Rb<sub>2</sub>TlInO<sub>4</sub> (rubidium thallium indium oxide) (P2/m), -2% biaxial strain in the (010) plane by TM -> volume per atom 15.8 Å³ per atom
intermetallic TiTaAl<sub>2</sub> (Cmmm) by GGA-PBEsol -> volume per atom 16.0 Å³ per atom
ordered Ge<sub>0.625</sub>Si<sub>0.375</sub> (R3m), -1.2% uniaxial strain along [11-20] by GFN1-xTB (tight binding) -> volume per atom 23.3 Å³ per atom
Si<sub>5</sub>C (P3m1), +1.6% biaxial strain in the (0001) plane by optPBE-vdW -> volume per atom 17.7 Å³ per atom
intermetallic RhCoAl<sub>2</sub> (Fm-3m) by BEEF-vdW -> volume per atom 12.7 Å³ per atom
La<sub>2</sub>YO<sub>3</sub> (lanthanum yttrium oxide) (P-3m1), +1.2% biaxial strain in the (0001) plane by rSCAN -> volume per atom 16.0 Å³ per atom
intermetallic V<sub>2</sub>Ni<sub>2</sub>PtPd (Pmm2) by r²SCAN -> volume per atom 12.8 Å³ per atom
ZrPtSi<sub>2</sub> (zirconium platinum silicide) (R-3m) by PET-OMat-S (machine-learned potential) -> volume per atom 16.7 Å³ per atom
TiRh3 (Pm-3m) by rSCAN -> volume per atom 14.0 Å³ per atom; vs measured: volume 13.96 Å³/atom (diffraction)
intermetallic PtRh<sub>2</sub> (I4/mmm) by r²SCAN -> volume per atom 14.2 Å³ per atom
K3F2Br (Immm) by SevenNet-l3i5 (machine-learned potential) -> volume per atom 26.5 Å³ per atom
intermetallic RuCuAl<sub>2</sub> (Cmmm) by GAM -> volume per atom 13.4 Å³ per atom